DFT results

tetragonal ScAu2 (I4/mmm), NSP calculation
functional: r2SCAN
E_form: -0.9 eV/atom
experiment: ScAu2 (I4/mmm): formation enthalpy -250.2 kJ/mol (high-temperature direct synthesis calorimetry)

rhombohedral Sc2CSe (R-3m)
functional: r2SCAN+rVV10
E_form: -1.4 eV/atom

tetragonal La3V2N7 (I4/mmm)
functional: PBE
E_form: -1.0 eV/atom

cubic KBF4 (F-43m)
functional: PBE
E_form: -3.0 eV/atom
experiment: KBF4 (Pnma): formation enthalpy -1881.5 kJ/mol (298 K)